Calculated properties

- ReSnTe4 in P2/m, No. 10: rev-vdW-DF2 density of states within about 0.2 eV of the Fermi energy 0.491 states/eV per atom
- SiIn in I-4m2, No. 119, at 2 GPa: DFT-PBEsol (V − V0)/V0 -2.693 %
- Nb4HfC2N3 in R-3m, No. 166: DFT-PBE density of states within about 0.2 eV of the Fermi energy 0.412 states/eV per atom
- Ge3Sb5 in P4mm, No. 99: DFT-PBE crystal density 6.296 g/cc, avg. NN distance rNN 2.774 Å, a 5.837 Å, c-axis lattice parameter 6.399 Å, mean distance d_avg of the 6 nearest atoms from the Ge site 3.015 Å
- MoWN2 in Pmm2, No. 25, -3% biaxial strain in the (100) plane, other dimensions held: DFT-PBEsol density of states within about 0.2 eV of the Fermi energy 0.468 states/eV per atom, strain energy per atom 57.68 meV atom⁻¹, mean biaxial stress (tension positive) -33.19 GPa
- NbH5 in I4/m: DFT-r2SCAN (remark: doubtful: it includes the strain energy of another functional's geometry) E_form 0.59 eV per atom
- TiHfGe2 in Pmma, No. 51, +1.2% biaxial strain in the (001) plane: MACE-MPA-0 (machine-learned potential) (remark: doubtful) volume per atom 17.7 A^3/atom
- SnPbO3 in P4mm, No. 99, on the lattice of PbTiO3: DFT-r2SCAN directional harmonic mean hole mass ⟨1/mh*⟩⁻¹ 0.675 m₀
- AlHf4N3 in P63/mmc, No. 194: DFT-PBE E_form -1.37 eV per atom
- MgB2ZrO6 in R-3, No. 148: MACE-MPA-0 (machine-learned potential) volume per atom 10.3 A^3/atom
- wurtzite ZnS, +0.8% uniaxial strain along [11-20]: PET-OMAD-S (machine-learned potential) volume per atom 19.3 A^3/atom; vs measured: unstrained ZnS (P63mc): volume 19.81 Å³/atom (diffraction)
- ZnCdSeTe in Ima2, No. 46: DFT-PBE theoretical band gap 0.33 eV